Calculated properties

compound, space group, case, theory, remark, result, observed
triclinic C4H4GaI3N2, "P-1, No. 2", (010)-plane biaxial strain: -3.6%, r²SCAN+D4, doubtful, hole effective mass mh* harmonically averaged over directions 1.766 m_0, -
tetragonal RuPdSi, "P4/nmm, No. 129", -, AM05, -, 589 nm reflectivity 43.84 %; index of refraction at 589 nm 3.181; extinction coefficient at 589 nm 2.275; index of refraction at 193 nm 1.475; extinction coefficient at 193 nm 1.683, -
cubic CuIn4GaO8, "F-43m, No. 216", -, BEEF-vdW, -, largest on-site spin moment 0.244 μ_B, -
NaCl3, R-3m, -0.5% uniaxial strain along [1-100], PET-OMat-S (machine-learned potential), -, "elastic strain energy -0.006 meV/atom; σ (uniaxial, tension positive) 0.004 GPa", -
rhombohedral Ga4Al2PSb5, "R3, No. 146", -4.5% biaxial (10-10) strain at constant perpendicular cell length, PBEsol, doubtful: the gap is so narrow that the bands may be crossed or inverted, calculated bandgap 0.07 eV, -
trigonal Ti4TaCrSi4, "P3m1, No. 156", -, PBEsol, -, mean density of states in a window of roughly ±0.2 eV centred on EF 0.798 states/eV per atom; DOS spin polarization near EF 3.96 %; largest on-site spin moment 0.458 μ_B, -
cubic Ti3Si, "Pm-3n, No. 223", in the V3Si lattice, PBEsol, -, ⟨dNN⟩ 2.401 angstrom; mean distance d_avg of the 14 nearest atoms from the Ti site 2.710 angstrom, -
rhombohedral Na2SrBe2F8, "R-3m, No. 166", under +1.2% shear between [11-20] and [1-100], PET-MAD-S 1.6 (machine-learned potential), -, elastic strain energy -5.117 meV/atom; shearing stress (τ) 0.211 GPa, -
triclinic C5H10N10O2, "P-1, No. 2", -, rVV10, -, hole effective mass mh* harmonically averaged over directions 4.628 m_0, -
Pb2FeTaO6, Pmm2, -1% uniaxial strain along [001], r²SCAN+SOC, not the ground state, net spin moment 0.50 μB/atom, -
orthorhombic CaAuAl, "Pnma, No. 62", -, WC, -, mean density of states in a window of roughly ±0.4 eV centred on EF 0.450 states/eV per atom, -
tetragonal TaPd, "P4/nmm, No. 129", -, r²SCAN+rVV10, -, calculated bandgap 0.00 eV, -
InAlTe2, Cm, -, PBEsol, -, formation energy -0.31 eV per atom, -
hexagonal MoRuAl, "P-6m2, No. 187", -, PBEsol, -, lowest zone-centre optic mode frequency (negative when imaginary) -88.88 cm^-1, -
Ba4NiBiO8, Cmmm, -, PBEsol, -, mean density of states in a window of roughly ±0.4 eV centred on EF 0.233 states/eV per atom, -
tetragonal Pd5AuCd2, "I4/mmm, No. 139", -, PBEsol, -, mean density of states in a window of roughly ±0.2 eV centred on EF 0.672 states/eV per atom, -
cubic YPdAu4, "F-43m, No. 216", -, SevenNet-0 (machine-learned potential), -, formation energy -0.46 eV per atom, -
TiSSe, -, "sheet, +1% uniaxial strain in its plane, at right angles to a shortest lattice vector", PBEsol, -, calculated bandgap 0.00 eV, -
cobalt(II) iodide, -, two-dimensional structure, WC, -, net spin moment 0.93 μB/atom, -
orthorhombic MgIr2Ge2, "Pmmn, No. 59", -, PBEsol, -, mean density of states in a window of roughly ±0.2 eV centred on EF 0.323 states/eV per atom; VRH shear modulus G 56.46 GPa; modulus of elasticity (Hill average) 150.8 GPa; isotropic Poisson ratio (VRH) 0.336; longitudinal wave velocity of the polycrystalline aggregate 4.481 km s⁻¹; polycrystalline transverse sound velocity 2.229 km s⁻¹, -
tetragonal NbRuN, "P4/nmm, No. 129", -, r2SCAN, -, c33 453.1 GPa; c44 133.7 GPa; isotropic Poisson ratio (VRH) 0.277; longitudinal wave velocity of the polycrystalline aggregate 7.273 km s⁻¹; polycrystalline transverse sound velocity 4.041 km s⁻¹; elastic Debye temperature θD 585.6 K, -
monoclinic Zn4S2SeTe, "Pm, No. 6", -, HSE06, -, CBM effective mass 0.18 m_0, -
monoclinic C26H10F4S4, "P21/c, No. 14", -, r²SCAN+D3(BJ), -, first-shell S bond distance (max.) 1.762 angstrom, -
Hf6CrSn2, P-62m, "+3.6% biaxial strain in the (10-10) plane, other dimensions held", r2SCAN, -, mean density of states in a window of roughly ±0.2 eV centred on EF 0.755 states/eV per atom; elastic strain energy 34.99 meV/atom; mean in-plane stress (negative in compression) 7.409 GPa, -
Ni2PdSn, Ama2, at 4 GPa, MS0, -, calculated bandgap 0.00 eV, -
orthorhombic Mg2PN3, "Cmc21, No. 36", [010] axis strained uniaxially by +1.2%, RS-DDH, -, calculated bandgap 5.68 eV, "unstrained Mg2PN3 (Cmc21): band gap = 5.0 eV (powder, diffuse reflectance)"
hexagonal HfZr5N6, "P-62m, No. 189", -, r2SCAN, -, density ρ 7.565 g/cm³; ⟨dNN⟩ 2.201 angstrom; lattice constant a 5.467 angstrom; c lattice constant 6.095 angstrom; mean distance d_avg of the 5 nearest atoms from the N site 2.246 angstrom, -
tetragonal RbMnSe2, "I-4m2, No. 119", -, LDA, -, "mean density of states in a window of roughly ±0.2 eV centred on EF 0.486 states/eV per atom; average electron speed at the Fermi level 3.052 10⁵ m/s; DOS spin polarization near EF 76.79 %; largest on-site spin moment 3.418 μ_B; magnetocrystalline anisotropy energy (MAE, easy axis positive) 0.054 meV/atom; magnetocrystalline anisotropy constant K (K > 0 for an easy axis) 0.339 MJ/m³", -
HfZrIr6B, F-43m, +1.5% biaxial strain in the (001) plane, r2SCAN, -, mean density of states in a window of roughly ±0.2 eV centred on EF 0.379 states/eV per atom; elastic strain energy 10.37 meV/atom; mean in-plane stress (negative in compression) 7.312 GPa, -
monoclinic Co3Pt3Cu, "Cm, No. 8", -, r2SCAN, -, lattice constant a 8.793 angstrom; cell parameter along the b axis 2.684 angstrom; c lattice constant 7.812 angstrom; density ρ 14.92 g/cm³; ⟨dNN⟩ 2.573 angstrom; angle between the a and c axes of the conventional cell 94.60 degrees, -
L12 PdCu3, -, -, EAM (force field), -, average volume per atom 12.7 Å³ per atom, volume = 12.56 Å³/atom (diffraction)
orthorhombic BeCu2PbSe4, "Ama2, No. 40", under +1.5% shear between [010] and [001], SevenNet-l3i5 (machine-learned potential), -, elastic strain energy 0.262 meV/atom; shearing stress (τ) 0.242 GPa, -